Task: estimate the DFT-LDA result for AgO2Sr (space group P4/mmm, No. 123) (+0.8% uniaxial strain along [001]) (remark: without LO-TO splitting).
Answer: highest zone-center phonon frequency 598 cm⁻¹

Q: What does GGA-PBEsol give for In3N7Sc4 (space group R3m, No. 160) (remark: without LO-TO splitting)?
A: The highest zone-center phonon frequency is 624 cm⁻¹.

Task: estimate the r2SCAN meta-GGA result for Co2FeGa (space group P4/mmm, No. 123) (remark: without LO-TO splitting).
Answer: highest zone-center phonon frequency 297 cm⁻¹

Q: What does r2SCAN meta-GGA give for MgCdGe2P4 (space group I-4) (remark: without LO-TO splitting)?
A: The highest zone-center phonon frequency is 384 cm⁻¹.

Task: estimate the PET-OMat-S (machine-learned potential) result for MnP-type PtGe (space group Pnma) (remark: without LO-TO splitting).
Answer: highest zone-center phonon frequency 239 cm⁻¹

Q: What does GGA-PBEsol give for Co3Ti4W (space group P4/mmm, No. 123) (remark: without LO-TO splitting)?
A: The highest zone-center phonon frequency is 334 cm⁻¹.

Q: What does GGA-PBEsol give for Cs6OTe2 (space group Fm-3m) (remark: without LO-TO splitting)?
A: The highest zone-center phonon frequency is 245 cm⁻¹.

Q: What does PET-MAD-S 1.6 (machine-learned potential) give for GaPRu2 (space group P4/mmm, No. 123) (remark: without LO-TO splitting)?
A: The highest zone-center phonon frequency is 385 cm⁻¹.

Task: estimate the r2SCAN meta-GGA result for Br6CdInV (space group P312, No. 149) (on the lattice of InMnVBr6) (remark: without LO-TO splitting).
Answer: highest zone-center phonon frequency 215 cm⁻¹

Task: estimate the SG4 result for SSr2Te (space group P4/mmm, No. 123) (remark: without LO-TO splitting).
Answer: highest zone-center phonon frequency 171 cm⁻¹

Task: estimate the WC result for Cu2Si (space group Fm-3m, No. 225) (remark: without LO-TO splitting).
Answer: highest zone-center phonon frequency 341 cm⁻¹

When unstrained Si (4-layer polytype, P63/mmc) is measured, the highest zone-centre phonon is 516 cm⁻¹ (powder, Raman at room temperature).
Q: What does r2SCAN meta-GGA give for hexagonal diamond silicon (+1.5% biaxial strain in the (0001) plane) (remark: without LO-TO splitting)?
A: The highest zone-center phonon frequency is 507 cm⁻¹.

Q: What does HSEsol give for Mg2O7Ta2 (space group C2/m, No. 12) (remark: without LO-TO splitting)?
A: The highest zone-center phonon frequency is 980 cm⁻¹.

Q: What does HSE06 hybrid DFT give for C3Mg2N6Zn (space group C2/m, No. 12) (at 16 GPa) (remark: without LO-TO splitting)?
A: The highest zone-center phonon frequency is 2228 cm⁻¹.

In the lab, Si0.5Ge0.5 (diamond-type random alloy, Fd-3m) shows a highest zone-centre phonon of 490 cm⁻¹ (film, 300 K, Raman scattering).
Q: What does GGA-PBEsol give for GeSi (space group Imm2, No. 44) (-1.6% biaxial strain in the (001) plane) (remark: without LO-TO splitting)?
A: The highest zone-center phonon frequency is 474 cm⁻¹.

Q: What does PET-OMat-S (machine-learned potential) give for BaCaPd (space group P21/m, No. 11) (on the lattice of BaCaNi) (remark: without LO-TO splitting)?
A: The highest zone-center phonon frequency is 185 cm⁻¹.